crystal & symmetry & lab value & theory & remark & result \\
\hline
BaAu2F8 & I422 & - & DFT-HSE06 & - & calculated minimum vertical gap between the valence and conduction bands 4.58 eV \\
Nd4ZnGa3 & Im-3m & - & DFT-r2SCAN & - & K0 62 GPa \\
Mn7O12 & C2/m & - & r²SCAN+U & - & E_f -1.90 eV atom⁻¹ \\
HfS2 & P6_3mc & - & r²SCAN+rVV10 & - & exfoliation energy 16.8 meV/Å^2 \\
Pb2NiTeO6 & R-3 & - & r²SCAN+U & - & E_f -1.29 eV atom⁻¹ \\
Na2V3O6 & C2/m & - & DFT-PBE & - & calculated bandgap 0.00 eV \\
C2N2Se3 & Pnma & - & r²SCAN+D4 & - & magnetic moment per atom 0.00 Bohr magnetons per atom \\
LiInS2 & Pna2_1 & volume 22.43 Å³/atom (diffraction) & DFT-r2SCAN & - & volume per atom 22.9 Å^3/atom \\
Rb5In4I9 & P4 & - & DFT-r2SCAN & - & calculated minimum vertical gap between the valence and conduction bands 2.71 eV \\
Sr3V2Re2O12 & P4mm & - & r²SCAN+U & - & calculated bandgap 0.00 eV \\
Ag3PO4 & C2 & Ag3PO4 (cubic, P-43n): formation enthalpy -990 kJ/mol (298 K) & DFT-r2SCAN & - & E_f -1.21 eV atom⁻¹ \\
Ni3Ge2P & Cmcm & - & DFT-r2SCAN & - & average energy of the filled Ni d states -2.63 eV \\
3R-NbSe2 & R3m & - & r²SCAN+D4 & the magnetic order is undecided & magnetic moment per atom 0.30 Bohr magnetons per atom \\
TlIrO3 & R-3 & - & rev-vdW-DF2 & - & magnetic moment per atom 0.00 Bohr magnetons per atom \\
CsCuCl2 & P3_221 & - & DFT-HSE06 & - & calculated minimum vertical gap between the valence and conduction bands 3.46 eV \\
RbCu2VS4 & Ama2 & band gap 1.45 eV (optical measurement) & DFT-HSE06 & - & calculated minimum vertical gap between the valence and conduction bands 2.23 eV \\